Calculated properties

Q: What does PET-OMat-S (machine-learned potential) give for BaGe6 in Cmcm?
A: The average volume per atom is 25 Å³ per atom.
Measurements on it find a volume of 22.73 Å³/atom (293 K, diffraction).

Task: estimate the r2SCAN result for Hg2Cd2S2TeSe in Cm (Cm ordering).
Answer: average volume per atom 29 Å³ per atom

Task: estimate the rVV10 result for C2H5N7O4 in P21/c (at 1 GPa).
Answer: average volume per atom 9 Å³ per atom
As measured, C2H5N7O4 (P21/c) at ambient pressure has a volume of 9.37 Å³/atom (153 K, diffraction).

Q: What does r2SCAN give for BaLaBiZrO6 in R3?
A: The average volume per atom is 17 Å³ per atom.